Simulation summary

When orthorhombic Au1 Cs1 Te3 U1 (Cmcm) (+1.2% (010) biaxial strain) is calculated with HSEsol, the highest spin moment of any atom is 2.056 Bohr magnetons.

We ran WC on tetragonal Mn1 Pd4 Sc5 (P4/mmm) (ferromagnetic order) (remark: doubtful) and found that its highest spin moment of any atom is 1.326 Bohr magnetons.

We ran HSE06+D3(BJ) on monoclinic Cu1 O2 Sn1 (C2/m) (-4.5% biaxial strain parallel to (010), zero out-of-plane strain) and found that its highest spin moment of any atom is 0.701 Bohr magnetons.

We ran HSE on tetragonal Ba3 Ni2 O12 Sb2 Sr1 (P-4m2) (constrained to the Ba3SrNi2Bi2O12 lattice) and found that its highest spin moment of any atom is 1.464 Bohr magnetons.

We ran r²SCAN on tetragonal As2 La2 Mn1 S2 Zn1 (P-4m2) (-0.5% (100) biaxial strain) and found that its highest spin moment of any atom is 4.029 Bohr magnetons.

When cubic Fe7 Rh1 (Fm-3m) is calculated with GGA-PBEsol (remark: doubtful: a reported test of magnetic order or of stability may not show what is said of it), the highest spin moment of any atom is 1.856 Bohr magnetons.

When triclinic C14H12CoN2O10 (P-1) (under 2 GPa) is calculated with mTASK, the highest spin moment of any atom is 2.792 Bohr magnetons.

We ran revPBE0 on CrGe2F6 (P-1) and found that its highest spin moment of any atom is 3.755 Bohr magnetons.

When rhombohedral F6 Mn1 Ni1 (R-3) is calculated with HSE, the highest spin moment of any atom is 2.701 Bohr magnetons.

We ran HSE on orthorhombic Cr1 Ni1 Si1 (Pnma) (ferromagnetic alignment) and found that its highest spin moment of any atom is 3.073 Bohr magnetons.

We ran HSE on rhombohedral Ba4 Ir1 O6 (R-3c) and found that its highest spin moment of any atom is 0.690 Bohr magnetons.

When TlNiF3 (Pm-3m) (on the lattice of TlPdF3) is calculated with sX-LDA, the highest spin moment of any atom is 1.893 Bohr magnetons.

We ran HSEsol on CaFe3O4 (Pm-3m) (spins 120° order) and found that its highest spin moment of any atom is 3.515 Bohr magnetons.

We ran LDA+U on hexagonal FeGaO3 (gallium ferrite) (P6_3/mmc) (moments alternating up-down-up-down) and found that its highest spin moment of any atom is 4.284 Bohr magnetons and its energy referenced to the calculation started from parallel spins is -1.914 meV per Fe atom. Experimentally, FeGaO3 (Pna21) has an ordered moment of 3.9 μB (for Fe, Fe1 site).

When monoclinic Cs3 O4 Rb1 Rh1 (Cm) ([010]–[100] shear strain: +1.8%) is calculated with LDA, the highest spin moment of any atom is 1.480 Bohr magnetons.

When rhombohedral Er1 Rb1 S2 (R-3m) (under 2 GPa) is calculated with GGA-PBEsol, the highest spin moment of any atom is 2.715 Bohr magnetons.

We ran GGA-PBEsol on NpOSe (P4/nmm) (+2.4% uniaxial strain along [100]) and found that its highest spin moment of any atom is 3.190 Bohr magnetons, its strain energy is 4.382 meV per atom and its tension-positive uniaxial stress is 3.671 GPa.

We ran GGA-PBEsol on Ca2CoWO6 (P21/c) (spins alternating (001) planes) and found that its highest spin moment of any atom is 2.526 Bohr magnetons and its energy relative to the ferromagnetically initialized state is 32.70 meV per Co atom.

We ran PBEsol+U on tetragonal Ba2Fe2O5 (dibarium ferrite) (P4/mmm) (moments alternating up-down-up-down) and found that its highest spin moment of any atom is 3.654 Bohr magnetons. Measurements on BaFeO2.5 (monoclinic vacancy-ordered perovskite, P21/c) find an ordered moment of 4.2 μB (for Fe, 300 K, neutron powder diffraction).

We ran PBEsol+SOC on GdC2 (C2/c) and found that its highest spin moment of any atom is 6.692 Bohr magnetons and its largest orbital moment magnitude on any atom is 0.042 Bohr magnetons.

When cubic Cs1 H6 Mn1 Na1 (F-43m) is calculated with rSCAN, the highest spin moment of any atom is 3.060 Bohr magnetons.

When tetragonal In1 U1 (P4/mmm) is calculated with PBEsol+SOC (remark: doubtful), the highest spin moment of any atom is 1.417 Bohr magnetons.

When A-type plutonium sesquioxide (+3.6% [11-20] uniaxial strain) is calculated with SOGGA11, the highest spin moment of any atom is 4.941 Bohr magnetons. In experiments on unstrained Pu2O3 (P-3m1), the ordered moment is 0.6 μB (powder, for Pu, neutron diffraction below the Neel temperature of 19 K).

We ran HSE on Fr2CuCl5 (P4/mmm) (+1.5% biaxial strain in the (001) plane) (remark: doubtful: the k-mesh, or the interpolation on it, may be too coarse) and found that its highest spin moment of any atom is 0.403 Bohr magnetons.

We ran HISS on cubic Bi1 Mn1 O3 (Pm-3m) and found that its highest spin moment of any atom is 3.644 Bohr magnetons. Experimentally, Bi1 Mn1 O3 (monoclinic perovskite, C2) has an ordered moment of 3.2 μB (for Mn, 20 K, neutron powder diffraction).

We ran LDA (VWN) on trigonal S2 Se2 V1 Zr1 (P-3m1) and found that its highest spin moment of any atom is 0.927 Bohr magnetons.

When CuSnGeO5 (C2/c) (on the lattice of CdSnGeO5) is calculated with GGA-PBEsol, the highest spin moment of any atom is 0.591 Bohr magnetons.

We ran vdW-DF2 on hexagonal Se2 Te4 V3 (P-6m2) and found that its highest spin moment of any atom is 0.918 Bohr magnetons.

When TiMnO4 (P21/c) (+2% biaxial strain in the (001) plane) is calculated with GGA-PBEsol, the highest spin moment of any atom is 2.285 Bohr magnetons, the strain energy is 9.451 meV per atom and the ⟨σ∥⟩ (tension positive) is 7.664 GPa.

When tetragonal Li3 Ni1 O2 (P4_2/mnm) is calculated with r²SCAN, the highest spin moment of any atom is 0.870 Bohr magnetons.

We ran GGA-PBEsol on Sr2NiSO6 (I4/m) and found that its highest spin moment of any atom is 1.523 Bohr magnetons.

When cubic Co4 N12 P6 S1 (I-43m) is calculated with TASK (remark: not the ground state), the highest spin moment of any atom is 2.575 Bohr magnetons.